Calculated properties

Within HSE06@PBE, a two-dimensional (2D) nanosheet of CdI2-type HfSe₂ (4 ML) is found to have a VBM depth below vacuum of 5.86 eV.
Within DFT-PBEsol, a two-dimensional (2D) nanosheet of WSe₂ is found to have a VBM depth below vacuum of 5.14 eV.
A (1 1 0) slab of zinc-blende ZnSe in F4̄3m, #216 (9.8 Å slab) was studied in DFT-PBE, where its VBM depth below vacuum equals 5.54 eV. In the lab, it shows an ionisation energy of 6.82 eV ((110) face, photothreshold).
Within PBE+D3(BJ), the (001) surface of alpha-cristobalite SiO2 in P41212 (5.3 Å film) is found to have a VBM depth below vacuum of 7.57 eV. Experimentally, SiO2 (amorphous) has an ionisation energy of 9.4 eV.
Within DFT-r2SCAN, a (112̄0) slab of Zr₂HfS₆ in P3̄m1, #164 (7.0 Å slab) is found to have a VBM depth below vacuum of 6.07 eV.
Within DFT-HSE06, a (1 0 0) slab of TiHfO₄ in Pmma, #51 (3.9 Å slab) is found to have a VBM depth below vacuum of 8.17 eV.
The (110) surface of zinc-blende BP in F-43m (11.3 Å film) was studied in DFT-HSE06, where its VBM depth below vacuum equals 6.03 eV.
Within PBE0@PBE, a sheet of Ge2SSe in P21/m (2 layers) is found to have a VBM depth below vacuum of 5.25 eV. As measured, Ge2SSe (alloy, Pnma) has an ionisation energy of 5.6 eV (XPS).
The (010) surface of PbCd4S5 in C2/m (7.8 Å film) was studied in PBE0@PBE, where its VBM depth below vacuum equals 5.89 eV.
A two-dimensional (2D) nanosheet of WS₂ in P6₃/mmc, #194 (2 ML) was studied in LAK, where its VBM depth below vacuum equals 5.44 eV. Experiment gives WS2 (R3m) an ionisation energy of 5.74 eV (film, 1 layer).
A (1 1 0) slab of ZnMgO₂ in P4/mmm, #123 (6.4 Å slab) was studied in PBE+D3, where its VBM depth below vacuum equals 4.44 eV.
The (11-20) surface of LiScS2 in R-3m (7.4 Å film) was studied in DFT-PBEsol, where its VBM depth below vacuum equals 5.52 eV.